{"compound": "BiI3", "space_group": "R-3c", "method": "hybrid DFT (HSE06)", "calculated smallest valence-to-conduction band separation at the same k-point [eV]": 2.07, "observed": "BiI3 (R-3): smallest direct gap = 1.96 eV (single crystal, spectroscopic ellipsometry)"}
{"compound": "Be₄IBrF₆", "space_group": "Cm, no. 8", "method": "DFT-PBE", "magnetic moment [μB/atom]": 0.0}
{"compound": "ordered Ba₀.₂₅Sr₀.₅Ca₀.₂₅", "space_group": "F4̄3m, no. 216", "method": "DFT (r2SCAN)", "magnetic moment [μB/atom]": 0.0}
{"compound": "Tl₂Si₄O₉", "space_group": "P6₃/m, no. 176", "method": "DFT (r2SCAN)", "mean atomic volume [Å3/atom]": 12}
{"compound": "NiWB₂", "space_group": "Pmma, no. 51", "system": "(110) surface plane, NM calculation", "method": "DFT (r2SCAN)", "surface formation energy [J m⁻²]": 2.5}
{"compound": "PtBa₃N", "space_group": "Cmcm, no. 63", "method": "DFT-PBEsol", "ρ_calc [g/cm³]": 7.33, "DOS(EF) [per eV per atom]": 0.71}
{"compound": "LiTlHgTe2", "space_group": "I-4m2", "method": "r2SCAN+rVV10", "wavenumber of the softest optical phonon [cm⁻¹]": 22, "highest Γ-point phonon frequency including LO–TO splitting [cm⁻¹]": 279, "Tl vibrational wavenumber (in phase with its own images) [cm⁻¹]": 30}
{"compound": "ZnMgSbN₃", "space_group": "Cm, no. 8", "method": "hybrid DFT (HSE06)", "calculated smallest valence-to-conduction band separation at the same k-point [eV]": 1.55}